Calculated properties

## B2Ba2CaO6 (C2/m), at a temperature of 600 K
r²SCAN results
a-axis lattice thermal conductivity: 1.7 W/m-K
LTC along the b-axis: 1.4 W/m-K
κ_ph ∥ c: 1.1 W/m-K

## N3NbSr2 (C2/c), at a temperature of 600 K
r²SCAN results
lattice thermal conductivity: 1.4 W/m-K
κ_L (isotopically pure): 1.4 W/m-K
lattice thermal conductivity κ_L for 100 nm grains: 1.3 W/m-K
thermal diffusivity of the lattice: 0.64 mm²/s
heat capacity at constant volume (C_v): 2.19 MJ/(m³ K)
anharmonic phonon linewidth as a percentage of phonon frequency (weighted by heat capacity): 5.8

## As2Ba2Ge (P21/c), at a temperature of 300 K
r²SCAN+rVV10 results
a-axis lattice thermal conductivity: 1.7 W/m-K
LTC along the b-axis: 1.8 W/m-K
κ_ph ∥ c: 1.8 W/m-K

## S2TeZn3 (Cc), at a temperature of 600 K
r²SCAN results
lattice thermal conductivity: 5.8 W/m-K
κ_L (isotopically pure): 5.9 W/m-K
lattice thermal conductivity κ_L for 100 nm grains: 3.0 W/m-K
thermal diffusivity of the lattice: 3.2 mm²/s
heat capacity at constant volume (C_v): 1.82 MJ/(m³ K)
anharmonic phonon linewidth as a percentage of phonon frequency (weighted by heat capacity): 4.0

## AgBiK2 (Cmcm), at a temperature of 300 K
r²SCAN+rVV10 results
lattice thermal conductivity: 0.78 W/m-K
κ_L (isotopically pure): 0.78 W/m-K
lattice thermal conductivity κ_L for 100 nm grains: 0.60 W/m-K
thermal diffusivity of the lattice: 0.66 mm²/s
heat capacity at constant volume (C_v): 1.17 MJ/(m³ K)
anharmonic phonon linewidth as a percentage of phonon frequency (weighted by heat capacity): 7.3

## Se3V (P21/m), at a temperature of 300 K
r²SCAN+rVV10 results
lattice thermal conductivity: 3.4 W/m-K
κ_L (isotopically pure): 3.5 W/m-K
lattice thermal conductivity κ_L for 100 nm grains: 2.4 W/m-K
thermal diffusivity of the lattice: 1.9 mm²/s
heat capacity at constant volume (C_v): 1.78 MJ/(m³ K)
anharmonic phonon linewidth as a percentage of phonon frequency (weighted by heat capacity): 2.0

## orthorhombic InLaO3, at a temperature of 300 K
r²SCAN results
lattice thermal conductivity: 4.0 W/m-K
κ_L (isotopically pure): 4.0 W/m-K
lattice thermal conductivity κ_L for 100 nm grains: 2.8 W/m-K
thermal diffusivity of the lattice: 1.6 mm²/s
heat capacity at constant volume (C_v): 2.46 MJ/(m³ K)
anharmonic phonon linewidth as a percentage of phonon frequency (weighted by heat capacity): 3.3

## GdCrO3 (Pnma), at 300 K
r²SCAN+U results
lattice thermal conductivity: 9.4 W/m-K
κ_L (isotopically pure): 9.5 W/m-K
lattice thermal conductivity κ_L for 100 nm grains: 5.0 W/m-K
thermal diffusivity of the lattice: 3.3 mm²/s
heat capacity at constant volume (C_v): 2.85 MJ/(m³ K)
anharmonic phonon linewidth as a percentage of phonon frequency (weighted by heat capacity): 1.4

## monoclinic Li2O3Ti, at a temperature of 300 K
r²SCAN results
lattice thermal conductivity: 3.0 W/m-K
κ_L (isotopically pure): 3.0 W/m-K
lattice thermal conductivity κ_L for 100 nm grains: 2.7 W/m-K
thermal diffusivity of the lattice: 0.86 mm²/s
heat capacity at constant volume (C_v): 3.51 MJ/(m³ K)
anharmonic phonon linewidth as a percentage of phonon frequency (weighted by heat capacity): 7.3
experiment: thermal conductivity = 3 W/(m K) (polycrystal, 300 K, laser flash diffusivity and heat capacity)

## GdBO3 (C2/c), at 300 K
r²SCAN results
a-axis lattice thermal conductivity: 6.6 W/m-K
LTC along the b-axis: 6.7 W/m-K
κ_ph ∥ c: 7.8 W/m-K

## IO6RbSn (P6322), at a temperature of 600 K
r²SCAN results
lattice thermal conductivity: 2.3 W/m-K
κ_L (isotopically pure): 2.3 W/m-K
lattice thermal conductivity κ_L for 100 nm grains: 1.9 W/m-K
thermal diffusivity of the lattice: 1.0 mm²/s
heat capacity at constant volume (C_v): 2.22 MJ/(m³ K)
anharmonic phonon linewidth as a percentage of phonon frequency (weighted by heat capacity): 3.0

## ordered AlSb0.5As0.5 (I-42d), at a temperature of 600 K
r²SCAN+rVV10 results
a-axis lattice thermal conductivity: 18 W/m-K
LTC along the b-axis: 18 W/m-K
κ_ph ∥ c: 17 W/m-K